Formula; Space group; System; observed; Method; Computed band gap [eV]
YScO4; Cm; -1% biaxial strain in the (010) plane; -; hybrid DFT (HSE06); 5.5
C5TiW4; Amm2, #38; -; -; HSEsol; 0.0
CSi7; Pm, #6; -; -; GFN1-xTB (tight binding); 0.0
BiNa2O6Ta; R3, #146; P = 2 GPa; -; hybrid DFT (HSE06); 2.9
CuGe2MnY; I-4m2, #119; uniaxial strain ε = -1.5% along [110]; -; hybrid DFT (HSE06); 0.0
BaSrMg4Au2Ag2; Amm2; -; -; hybrid DFT (HSE06); 0.0
MgMn5SSe5; Cm, #8; lattice fixed to that of Ca5MgSSe5; -; hybrid DFT (HSE06); 1.3
NbAuAl2; P4/mmm; +2% biaxial strain in the (100) plane; -; optB88-vdW; 0.0
Gd3InNa2S6; C2/m, #12; -; -; B3PW91; 1.8
CaCu2Ga3; P6/mmm, #191; -; -; HISS; 0.0
Ag2CaIn; Fm-3m, #225; -; -; HISS; 0.0
H6Mg2Pb; P4/mmm, #123; -; -; LAK; 2.0
Mn4S2Te3Zn; R3m, #160; -; -; hybrid DFT (HSE06); 1.0
CaO8SnSrTi2; Cm, #8; -; -; evGW0@r²SCAN; 5.7
CsSSe2V; P-1, #2; -; -; hybrid DFT (HSE06); 0.9
B3 CaTe; -; -; CaTe (Fm-3m): optical gap 4.1 eV; evGW0@r²SCAN; 4.6